Simulation summary

- TaPt2S3Se3 [P3m1]: rMS-RPBEl density of states within about 0.2 eV of the Fermi energy 0.237 states/eV per atom
- Mo2W3C5 [Amm2]: HSE06 computed bandgap 0.00 eV
- Ti3Ru4Cu [Pmmm]: r2SCAN resistivity ρ at 300 K 25.7 uOhm cm
- Hf2RuCu [Fm-3m]: r2SCAN lowest zone-center optical phonon frequency (negative if imaginary) 118.7 1/cm
- NbNi2Si2 [I4/mmm]: HSE06 (remark: without LO-TO splitting) highest phonon wavenumber at q = 0 (without LO–TO splitting) 552 1/cm
- chalcopyrite AgInS2 [I-42d]: B3LYP volume per atom 26.1 Å^3/atom [experiment: volume = 24.16 Å³/atom (diffraction)]
- TiNb2RuN4 [P-3m1]: PBEsol resistivity ρ at 300 K 93.3 uOhm cm
- LiCuAl2Se4 [I-4]: r2SCAN+D4 computed direct band gap 2.235 eV
- CaRuO4F [C2/m]: HISS volume per atom 17.0 Å^3/atom
- NaLi2O9 [Imm2]: HSE06 volume per atom 10.6 Å^3/atom
- Pt5Zn [C2/m]: PBEsol bulk modulus B 258 GPa
- HgZn7S8 [P3m1]: PET-MAD-S 1.6 (machine-learned potential) ΔEf -0.91 eV atom⁻¹
- CdZn3O4 [P-4m2], -1% [001] uniaxial strain: optB86b-vdW volume per atom 13.1 Å^3/atom
- Rb2BiSbO4 [C2]: r2SCAN+D3(BJ)-ATM computed bandgap 2.38 eV
- TaWAu8 [Cmmm]: PBEsol volume per atom 16.8 Å^3/atom
- Zn2PBr [P-4m2]: TASK (remark: doubtful) harmonic mean of the directional hole effective masses 0.475 m₀
- HfZrS3Se [Pm], +1% [001] uniaxial strain: r2SCAN+D3(BJ) (remark: without LO-TO splitting) highest phonon wavenumber at q = 0 (without LO–TO splitting) 318 1/cm
- AgInC4N4 [P-43m], at 1.5 GPa: PET-OMAD-S (machine-learned potential) volume per atom 24.4 Å^3/atom
- Sr2NaO2Br [R-3m]: PBEsol lowest zone-center optical phonon frequency (negative if imaginary) 37.79 1/cm, average ε∞ 3.446, directionally averaged long-wavelength refractive index 1.856, linear birefringence (e-ray index minus o-ray index) -0.068
- Rh5Zn [P4/mmm], ε_biax = +0.8% in the (001) plane: PBEsol (remark: without LO-TO splitting) highest phonon wavenumber at q = 0 (without LO–TO splitting) 243 1/cm
- Ag2IrNiCu2Al2 [P-4m2]: r2SCAN volume per atom 13.7 Å^3/atom
- Cd2Be3S3Se2 [R3m]: Hartree-Fock volume per atom 21.0 Å^3/atom
- Zr3MoW2Si3 [Amm2]: PBEsol ΔEf -0.62 eV atom⁻¹
- Pt4Cu3 [R3]: EAM (force field) bulk modulus B 210 GPa